Computed values

monoclinic Hg3Bi2S2Cl8 in C2/m, (001) in-plane biaxial strain of -3% / r²SCAN+D3(BJ) / maximum first-shell Bi–neighbour separation r_max 3.055 Å / εzz (z normal to the (001) plane) 3.324 %
monoclinic nickel hexathiohypodiphosphate in C2/m, (001) in-plane biaxial strain of +1.5% / LDA+U / maximum atom-resolved spin moment 1.513 Bohr magnetons; vs measured: unstrained NiPS3 (C2/m): ordered moment 1.05 μB (for Ni, by neutron diffraction)
YScBN3 in P3m1 / DFT (PBE) (remark: doubtful: it includes the strain energy of another functional's geometry) / heat of formation -0.53 eV atom⁻¹
gallium monoselenide, 2D slab, uniaxially strained by +1% along a shortest lattice vector / PET-MAD-S 1.6 (machine-learned potential) / strain energy Es 0.667 meV/atom / σ2D (uniaxial, tensile positive) 0.697 N/m
monoclinic GeSiO4 in Pc / DFT-LDA / CBM effective mass 0.52 m0
CaV2O6 in C2/m / SCAN (remark: doubtful: it includes the strain energy of another functional's geometry) / heat of formation -2.84 eV atom⁻¹; vs measured: formation enthalpy -2329.3 kJ/mol (single crystal, 298 K)
WMo7N8 in P3m1, +1% biaxial strain in the (0001) plane / DFT (PBEsol) / average volume per atom 10.0 Å³/atom
orthorhombic Ga4AlAs5 in Imm2, uniaxial strain ∥ [010]: +2.25%, transverse dimensions constant / DFT (PBEsol) / calculated band gap Eg 0.44 eV; vs measured: Al0.2Ga0.8As (alloy, F-43m): band gap 1.7 eV (film, host layers of quantum well solar cell)
rhombohedral GeScSbTe4 in R3m, (0001) in-plane biaxial strain of -0.8% / DFT-LDA / average volume per atom 28.3 Å³/atom
monoclinic SiGeN2O in P21 / HSE06@PBE / calculated Eg^dir 5.480 eV
La4Ti3O12 in R-3, -2.25% biaxial strain in the (0001) plane, other dimensions held / DFT (PBEsol) / CBM effective mass 1.48 m0
YPtBi in F-43m, -4.5% biaxial strain in the (111) plane, other dimensions held / DFT (PBEsol) / strain energy Es 81.63 meV/atom / average of the two in-plane principal stresses (tension taken as positive) -13.23 GPa
tetragonal Pb4SnSe5 in I4/mmm, (001) in-plane biaxial strain of -1.5% / DFT (PBEsol) / average volume per atom 27.2 Å³/atom
monoclinic BeHg3Zn2Te6 in Cm / PET-MAD-S 1.6+D3(BJ) (machine-learned potential) / average volume per atom 30.3 Å³/atom
tetragonal zirconium orthogermanate in I-4m2 / MACE-MPA-0 (machine-learned potential) / average volume per atom 13.0 Å³/atom; vs measured: ZrGeO4 (I41/a): volume 10.41 Å³/atom (diffraction)
tetragonal MnFeNi6 in P4/mmm / SevenNet-0 (machine-learned potential) / incompressibility 172 GPa
hexagonal HfW3C2 in P63/mmc / BLYP / average DOS within approximately ±0.4 eV of the Fermi level 0.733 states/eV per atom
rhombohedral InAlN2 in R-3m / DFT (PBEsol) / average volume per atom 10.4 Å³/atom
α-PbO2-type titanium(IV) oxide, P = 6 GPa / DFT (PBE) / hole effective mass mh* harmonically averaged over directions 1.146 m0; vs measured: TiO2 (anatase, I41/amd) at ambient pressure: hole mass 0.8 m_e (298 K)
hexagonal PbCdTe2 in P-6m2 / PBE+D3(BJ) / average volume per atom 38.7 Å³/atom
orthorhombic SnTeO4 in Cmmm / DFT (PBEsol) / lowest optical-branch frequency at the BZ center (negative for an imaginary mode) -54.21 cm^-1
tetragonal GeIn2S2Te2 in I-4m2 / DFT (PBE) / average DOS within approximately ±0.2 eV of the Fermi level 0.282 states/eV per atom
tetragonal PtCuAl4 in P4/mmm / DFT-LDA / calculated band gap Eg 0.00 eV
cubic BaSnO3 in Pm-3m / GW (G0W0@PBE) / calculated Eg^dir 3.072 eV; vs measured: smallest direct gap 3.5 eV (single crystal, onset of direct absorption, approximate, ellipsometry)